Ni2CuAl2 [P3m1] by EAM (force field) => lowest q = 0 optical phonon frequency ν$_{opt}$ (minus sign if imaginary) 113.4 cm-1
YNbO$_4$ [P$\bar{4}$m2], external pressure of 16 GPa by DFT-PBE => calculated direct band gap 2.170 eV; vs experiment: YNbO4 (monoclinic fergusonite, C2/c) at ambient pressure: band gap 4.56 eV (powder, 300 K, diffuse reflectance)
In$_2$GaAlAs$_4$ [P$\bar{4}$m2] by DFT (LDA) => average volume per atom 25 Å^3/atom
Ru$_4$HfZrSi$_4$ [P4/mmm] by BLYP => average volume per atom 16 Å^3/atom
ordered TiSi$_{0.75}$Ge$_{0.25}$ [Fmmm] by MACE-MPA-0 (machine-learned potential) => formation energy -0.5 eV/atom
ordered Ge$_{0.5}$Sn$_{0.5}$S$_2$, freestanding sheet by HSE06+D3(BJ) => calculated energy band gap 1.9 eV
AgGa [Pm$\bar{3}$m] by WC (remark: without LO-TO splitting) => top zone-centre optical mode 120 cm-1
hcp Cd, uniaxial [11$\bar{2}$0] strain of +1.5% by DFT-PBEsol => lowest q = 0 optical phonon frequency ν$_{opt}$ (minus sign if imaginary) 40.36 cm-1